DFT results

YSi3O2 (space group P-3m1, No. 164) by hybrid DFT (HSE06) => calculated least direct gap 1.53 eV
AgIrS2 (space group R-3m, No. 166) by hybrid DFT (HSE06) => calculated least direct gap 2.19 eV, calculated band gap with spin-orbit coupling 1.87 eV, density 7.70 g/cm³, energy above competing phases -55 meV/atom
CaMnSiS4 (space group I222) by hybrid DFT (HSE06) => calculated least direct gap 3.65 eV
CuBS2 (space group Pna2_1, No. 33) by r²SCAN+rVV10 => calculated least direct gap 2.55 eV [expt.: CuBS2 (I-42d): band gap 3.61 eV (powder, UV-Vis diffuse reflectance)]
K2MgV2O7 (space group P-42_1m, No. 113) by r²SCAN+U => calculated least direct gap 4.11 eV
CsScBr4 (space group P2_1/c, No. 14) by hybrid DFT (HSE06) => calculated least direct gap 4.59 eV, calculated band gap with spin-orbit coupling 4.50 eV, density 3.41 g/cm³, energy above competing phases 20 meV/atom
CsAlTiO4 (space group Pna2_1, No. 33) by hybrid DFT (HSE06) => calculated least direct gap 6.37 eV
TlInO2 (space group R-3m) by hybrid DFT (HSE06) => calculated least direct gap 2.08 eV, calculated band gap with spin-orbit coupling 1.20 eV
BaZn2(AsO4)2 (space group R-3) by hybrid DFT (HSE06) => calculated least direct gap 4.79 eV
Tl2Mg2O5 (space group P6_3/mmc, No. 194) by hybrid DFT (HSE06) => calculated least direct gap 1.51 eV
ReTeS (space group F-43m) by hybrid DFT (HSE06) => calculated least direct gap 1.17 eV
CuAu-I GaAlAs2 by hybrid DFT (HSE06) => calculated least direct gap 1.88 eV, density 4.46 g/cm³, energy above competing phases 4 meV/atom
HgTc2O8 (space group P-3, No. 147) by hybrid DFT (HSE06) => calculated least direct gap 3.75 eV
CuSbTeSe (space group P2_1/m, No. 11) by hybrid DFT (HSE06) => calculated least direct gap 1.10 eV, calculated band gap with spin-orbit coupling 0.77 eV, density 6.06 g/cm³, energy above competing phases 8 meV/atom
Na4MoO5 (space group P2_1/c, No. 14) by hybrid DFT (HSE06) => calculated least direct gap 4.29 eV
K6NaAlGeO7 (space group P213) by hybrid DFT (HSE06) => calculated least direct gap 3.92 eV, density 2.77 g/cm³, energy above competing phases 84 meV/atom